First-principles data

Calculations on monoclinic Na₂CdGe₂S₆ (Cc, #9) with MS2 yield a calculated least direct gap of 2.89 eV.
Measurements on GaV4Se8 (F-43m) find a band gap of 0.17 eV (cubic lacunar spinel, single crystal, 300 K, infrared reflectivity). Calculations on lacunar spinel GaV₄Se₈ (F4̄3m, #216) with HSE06+D3 yield a calculated least direct gap of 0.72 eV.
With r2SCAN+D3, we obtain for Ca₃Fe₂Si₃O₁₂ garnet a calculated least direct gap of 2.00 eV.
As measured, CuNb3O8 (P21/c) has a smallest direct gap of 1.45 eV (powder, optical absorption edge). With HSE06+D3, we obtain for monoclinic CuNb₃O₈ (copper niobium oxide) (P2₁/c, #14) a calculated least direct gap of 2.05 eV.
Measurements on Ba3V2O8 (R-3m) find a band gap of 3.57 eV (powder, UV-vis diffuse reflectance). Calculations on palmierite-type barium orthovanadate (structure from r2SCAN relaxation) with HISS yield a calculated least direct gap of 6.28 eV.
Measurements on MoO3 (orthorhombic alpha-MoO3, Pnma) find a smallest direct gap of 3.2 eV (nanostructure, diffuse reflectance spectroscopy). Calculations on α-molybdenum trioxide with r2SCANh yield a calculated least direct gap of 4.16 eV.
Measurements on ThOS (P4/nmm) find a band gap of 2.22 eV (single crystal, single-crystal optical absorption). With PBE0, we obtain for ThOS (P4/nmm) a calculated least direct gap of 2.69 eV.
When LiTaO3 (R3c) is measured, the smallest direct gap is 4.9 eV (298 K). Calculations on ferroelectric lithium tantalate with r2SCANh yield a calculated least direct gap of 5.27 eV.
With G₀W₀@r2SCAN, plus r2SCAN's shift by spin-orbit coupling, we obtain for trigonal barium magnesium tantalate (P3̄m1, #164) (structure from r2SCAN relaxation) a calculated least direct gap of 5.54 eV.
Experiment gives TbScO3 (Pnma) an optical gap of 5.61 eV (extrapolated as a direct edge, at an unstated temperature, by spectroscopic ellipsometry, on a film). With PBE0, we obtain for orthorhombic terbium scandate (Pnma, #62) (remark: 4f levels left out) a calculated least direct gap of 7.13 eV.
As measured, NiWO4 (P2/c) has a smallest direct gap of 3.0 eV (nanostructure, UV-Vis-NIR absorbance). With LDA, we obtain for monoclinic nickel tungstate (P2/c, #13) a calculated least direct gap of 0.74 eV.
When CsDyCdSe3 (Cmcm) is measured, the band gap is 2.57 eV (single crystal, (010) face). Calculations on orthorhombic CsDyCdSe₃ (cesium dysprosium cadmium selenide) (Cmcm, #63) (at the r2SCAN+rVV10 geometry) with PBEsol-1/2 (remark: 4f levels left out) yield a calculated least direct gap of 3.48 eV.